Simulation summary

Al-site Sb in L21 AlCu2Ti (1 in 8) was studied in LDA (remark: doubtful: it includes the strain energy of another functional's geometry), where its ΔE_sub equals 1.56 eV.
Tl substituting for In in In2AlF5 (C2/c) (1 in 8) was studied in HSE06 (remark: doubtful: the cells may differ in a second way, such as a distortion that only some of them made, so their differences needn't come from the stated change), where its computed maximum bandgap in the neighbourhood of the Fermi energy equals 2.938 eV and its computed electronic gap between occupied and empty levels equals 2.938 eV.
Within r2SCAN+D3(BJ), neutral Se on the S site (site 8 of 8) in trigonal ordered HfS1.6Se0.4 (P3m1) (45-atom cell, from the pure elements) is found to have a formation energy E_f of 0.51 eV.
the monoclinic aluminum telluride Al2Te3(010) surface (Cc) (6.3 Å film) was studied in sX-LDA, where its VBM depth below vacuum equals 5.70 eV.
the C14 Cr2Ti(10-10) surface (4.2 Å film) was studied in SevenNet-l3i5 (machine-learned potential), where its γ_surf equals 1.93 J/m2.
A neutral Zn self-interstitial in hexagonal magnesium cadmium zinc oxide MgCdZnO3 (P6_3mc) (48-atom cell, from the pure elements) was studied in MACE-MPA-0+D3(BJ) (machine-learned potential), where its formation energy E_f equals 1.66 eV.
A neutral vacant Au site (next to 3 As) in hexagonal AsAu2PSr2 (P-6m2) (24-atom cell, from the pure elements) was studied in GGA-PBEsol, where its formation energy E_f equals 0.74 eV.
Ni2Zn2Ge (P-3m1) was studied in GGA-PBEsol, where its compression modulus equals 141 GPa.
A neutral vacant Sc site (4-fold site) in orthorhombic barium scandium oxide Ba2Sc2O5 (Ima2) (36-atom cell, from the pure elements) was studied in r²SCAN, where its formation energy E_f equals 12.04 eV.
Within MACE-MPA-0 (machine-learned potential), orthorhombic cobalt chromium arsenide CoCrAs2 (Pmn2_1) (remark: without LO-TO splitting) is found to have a highest Γ-point phonon frequency of 273 1/cm.
orthorhombic strontium indium gallium oxide SrInGaO4 (Imma) was studied in MACE-MPA-0 (machine-learned potential), where its volume equals 14.4 Å^3/atom.
A (001) film of ZrNb2Mo2 (about 9 Å thick (on the ordered crystal's own axes), with Cr for the outermost Mo) was studied in r²SCAN, where its net spin moment equals 0.49 μ_B/atom.
Within HSE06, a neutral vacant Si site in rhombohedral tantalum ruthenium cobalt silicide Ta2RuCoSi2 (R-3m) (24-atom cell) is found to have a density of states within about 0.4 eV of the Fermi energy of 0.491 states/eV per atom.
the monoclinic tin zirconium selenide Sn2Zr3Se8(110) surface (C2/m) (20.0 Å film) was studied in HISS, where its electron affinity (EA) equals 4.30 eV.
Within GGA-PBEsol, the rhombohedral palladium telluride Pd3Te4(10-11) surface (R-3m) (3.5 Å film) is found to have a γ_surf of 0.50 J/m2.
GaSe (P-6m2) was studied in MN15, where its computed maximum bandgap in the neighbourhood of the Fermi energy equals 2.606 eV and its computed electronic gap between occupied and empty levels equals 2.606 eV. Experimentally, it has a band gap of 2.0 eV (300 K).
Within r2SCAN+rVV10, the (001) surface of Ta3W2Mo2 (P-1) (11.9 Å film) is found to have a density of states within about 0.2 eV of the Fermi energy of 0.698 states/eV per atom.
Within r2SCAN+SOC, neutral Ag on the Al site (site 1 of 3) in monoclinic Y-Ag-Al compound YAg7Al5 (C2) (26-atom cell) is found to have a density of states within about 0.4 eV of the Fermi energy of 0.300 states/eV per atom.
Within GGA-PBEsol, the rhombohedral Sr-Mg-Au-Al compound SrMg2Au4Al(10-10) surface (R-3m) (5.2 Å film) is found to have a workfunction of 3.71 eV.
the tetragonal Sc-V-Ru compound Sc3VRu4(110) surface (P4/mmm) (4.4 Å film) was studied in GGA-PBEsol, where its γ_surf equals 2.14 J/m2.
Within r²SCAN, the rhombohedral Ir-Cu compound Ir2Cu3(10-11) surface (R-3m) (6.9 Å film) is found to have an average nearest-neighbor distance of 2.478 Å, a separation of the film's two opposite outermost atomic planes of 5.827 Å and a shortest interatomic distance d_min of 2.438 Å.
A neutral O interstitial defect in orthorhombic Nb-Rh-Ni compound Nb2Rh3Ni3 (Pmmm) (32-atom cell, from the pure elements) was studied in r²SCAN, where its formation energy E_f equals 2.80 eV.
Within MACE-MPA-0 (machine-learned potential), HfTiFeIr (F-43m) is found to have a lowest zone-centre optic mode frequency (negative when imaginary) of 137.5 1/cm.
A neutral vacant W site in rhombohedral MoSSe3W (R3m) (24-atom cell) was studied in HSE06+D3(BJ) (remark: doubtful: the moment doesn't fit the electron count, so bands are partly filled on this k-mesh), where its computed electronic gap between occupied and empty levels equals 0.000 eV, its total magnetic moment per cell equals 1.5 Bohr magnetons and its largest on-site spin moment equals 0.132 Bohr magnetons.